Calculated properties

BrOV (R3̄m); r2SCAN+rVV10; V/N 15.9 Å³/atom; vs experiment: BrOV (Pmmn): volume = 17.92 Å³/atom (diffraction)
FeLaO₄Sr (P4/nmm); r2SCAN+U; net magnetic moment μ 0.00 μ_B/atom
Ba₂BiLaO₆ (I4/m); DFT-r2SCAN; D_calc 7.00 g/cm^3; formation energy with respect to competing phases -80 meV per atom; cohesive energy Ec 5.33 eV per atom
CuS₆Ta₂ (C2/m); rev-vdW-DF2; net magnetic moment μ 0.00 μ_B/atom